{"compound": "Ca2SnGeF8", "space_group": "P4mm", "method": "r²SCAN+rVV10", "calculated density [g/cc]": 4.267, "mean nearest-neighbor separation [Å]": 2.155, "unit cell dimension a [Å]": 4.118, "lattice parameter c [Å]": 9.715, "⟨d⟩ from the Ca site to its 4 NNs [Å]": 2.334}
{"compound": "tetragonal ordered Hf0.75Zr0.25O2", "space_group": "P-42m", "system": "ε_[001] = -1%, uniaxial", "method": "r²SCAN", "calculated minimum vertical band gap [eV]": 5.022}
{"compound": "hexagonal HgO", "space_group": "P63mc", "method": "MACE-MPA-0 (machine-learned potential)", "cell volume per atom [Å³/atom]": 18.7, "lab value": "HgO (Imm2): volume = 16.13 Å³/atom (diffraction)"}
{"compound": "monoclinic LiAuTe4", "space_group": "P2/c", "method": "r²SCAN", "⟨d⟩ from the Li site to its 6 NNs [Å]": 3.055}
{"compound": "monoclinic ordered Sn0.25Si0.25Ge0.5", "space_group": "P2", "method": "PBE", "cell volume per atom [Å³/atom]": 21.0}
{"compound": "hexagonal PtMnP", "space_group": "P-62m", "method": "PBE", "remark": "doubtful", "formation energy from the elements [eV atom⁻¹]": -0.37}
{"compound": "tetragonal TaBiBa2O6", "space_group": "P4/mmm", "method": "PBE", "cell volume per atom [Å³/atom]": 16.2}
{"compound": "B1 InN", "method": "PBEsol", "calculated density [g/cc]": 8.492, "mean nearest-neighbor separation [Å]": 2.327, "unit cell dimension a [Å]": 4.653, "⟨d⟩ from the N site to its 6 NNs [Å]": 2.327, "lab value": "InN (wurtzite, P63mc): density = 6810 kg/m³ (300 K)"}
{"compound": "rhombohedral Bi2S3", "space_group": "R-3m", "method": "LDA", "cell volume per atom [Å³/atom]": 24.7, "lab value": "Bi2S3 (Pnma): volume = 25.11 Å³/atom (diffraction)"}
{"compound": "trigonal Ta2HfC2Si", "space_group": "P3m1", "method": "PBE", "formation energy from the elements [eV atom⁻¹]": -0.60}
{"compound": "trigonal Al2InP3", "space_group": "P3m1", "system": "ε_[1-100] = +1%, uniaxial", "method": "GFN1-xTB (tight binding)", "E(ε) − E(0) [meV atom⁻¹]": 0.596, "σ_uniaxial (tensile > 0) [GPa]": 0.831}
{"compound": "tetragonal PdCo2Fe", "space_group": "P4mm", "system": "ε_biax = +1.2% in the (110) plane", "method": "EAM (force field)", "E(ε) − E(0) [meV atom⁻¹]": 1.975, "average in-plane stress (σxx + σyy)/2 (tensile > 0) [GPa]": 2.073}
{"compound": "rhombohedral HgB2TiO6", "space_group": "R-3", "system": "ε_biax = -1.5% in the (0001) plane", "method": "PBEsol", "unit cell dimension a [Å]": 4.771, "lattice parameter c [Å]": 15.69, "calculated density [g/cc]": 5.896, "mean nearest-neighbor separation [Å]": 1.532, "distance from boron to the closest atom in its first coordination shell [Å]": 1.375, "longest center-to-vertex distance in the B coordination polyhedron [Å]": 1.375}
{"compound": "rhombohedral TaLi2SbO6", "space_group": "R-3", "method": "r²SCAN", "direction-averaged hole mass mh (harmonic mean) [mₑ]": 2.314}
{"compound": "orthorhombic PdZrSi2", "space_group": "Pmn21", "method": "WC", "calculated bandgap energy [eV]": 0.00}
{"compound": "tetragonal PbAu2GeSe4", "space_group": "I-4", "system": "using the Ag2PbGeSe4 cell parameters", "method": "PBE", "mean nearest-neighbor separation [Å]": 2.580, "⟨d⟩ from the Au site to its 4 NNs [Å]": 2.664}
{"compound": "WTe2", "system": "ultrathin sheet", "method": "WC", "calculated minimum vertical band gap [eV]": 1.154}
{"compound": "cubic ordered Cd0.75Zn0.25S", "space_group": "P-43m", "system": "using the Cd3ZnSe4 cell parameters", "method": "SevenNet-0 (machine-learned potential)", "B0 [GPa]": 25}
{"compound": "BaSnS2", "space_group": "P21/c", "system": "+1% uniaxial strain along [010]", "method": "r²SCAN", "longest center-to-vertex distance in the Ba coordination polyhedron [Å]": 3.229, "average lateral strain [%]": -0.156}
{"compound": "cubic Cu6Ni7Ge2", "space_group": "Fd-3m", "method": "PBE", "formation energy from the elements [eV atom⁻¹]": -0.04}
{"compound": "tetragonal Si3C", "space_group": "P-4m2", "system": "ε_biax = +3.6% in the (001) plane", "method": "PBEsol", "remark": "without LO-TO splitting", "maximum zone-center phonon frequency (no LO-TO splitting) [1/cm]": 585}
{"compound": "rhombohedral Sn2ZnCuO6", "space_group": "R3", "method": "r²SCAN", "remark": "doubtful: it includes the strain energy of another functional's geometry", "formation energy from the elements [eV atom⁻¹]": -1.56}
{"compound": "cubic MoOS", "space_group": "F-43m", "method": "r²SCAN", "net spin moment [μB per atom]": 0.67}
{"compound": "cubic Al", "space_group": "Im-3m", "method": "rSCAN", "mean density of states in a window of roughly ±0.2 eV centred on EF [states/eV per atom]": 0.385, "relative energy E_rel (reference: P63/mmc structure) [meV atom⁻¹]": 101.3}
{"compound": "CoCdBr4", "system": "ultrathin sheet, +2% in-plane biaxial strain", "method": "r²SCAN", "maximum local spin moment [μB]": 2.616}
{"compound": "Ge2In2O5", "space_group": "P-3m1", "method": "rVV10", "formation energy from the elements [eV atom⁻¹]": -1.22}
{"compound": "monoclinic Al2Sc3YN6", "space_group": "Cm", "method": "PET-OMAD-S (machine-learned potential)", "formation energy from the elements [eV atom⁻¹]": -1.65}
{"compound": "Ti2TaRu3", "space_group": "P4/mmm", "method": "r²SCAN", "remark": "doubtful", "mean density of states in a window of roughly ±0.2 eV centred on EF [states/eV per atom]": 0.500}
{"compound": "orthorhombic NbTaV2O8", "space_group": "C222", "system": "ε_biax = -1.5% in the (001) plane", "method": "PBE", "remark": "doubtful", "mean density of states in a window of roughly ±0.4 eV centred on EF [states/eV per atom]": 0.492, "spin polarization P close to the Fermi level [%]": 89.24}
{"compound": "hexagonal BN", "space_group": "P-6m2", "system": "biaxially strained by +2% in the (0001) plane, cell otherwise fixed", "method": "HSE06", "calculated bandgap energy [eV]": 5.58, "lab value": "unstrained BN (P-6m2): optical gap = 6.04 eV (deep-UV cryogenic micro-photoluminescence of the exciton)"}
{"compound": "Al3SbAs2", "space_group": "P3m1", "system": "+6.75% shear strain between [11-20] and [1-100]", "method": "PET-OMat-S (machine-learned potential)", "remark": "without LO-TO splitting", "maximum zone-center phonon frequency (no LO-TO splitting) [1/cm]": 352}
{"compound": "trigonal Al2Ni2CoTi", "space_group": "P3m1", "system": "ε_biax = +3% in the (0001) plane", "method": "PBE", "cell volume per atom [Å³/atom]": 13.0}